DFT results

* ZnTe (F-43m): DFT-r2SCAN G-modulus 25 GPa, E 65 GPa; vs expt.: shear modulus 23.4 GPa, Young's modulus 61.3 GPa (bulk sample, nanoindentation)
* (20-21)-oriented C2GaHf3 surface (P63/mmc): DFT-r2SCAN surface energy γ 2.21 J/m²
* AlLa2Zn5 (Amm2): DFT-PBEsol volume per atom 19.7 Å³/atom
* strontium pyrotantalate (Sr2Ta2O7) (Cmcm), (010) surface, atoms: as cut: band alignment in G0W0 (on r2SCAN's bands) ionization energy (G0W0) 5.50 eV, E_vac − E_CBM (G_0W_0) 0.45 eV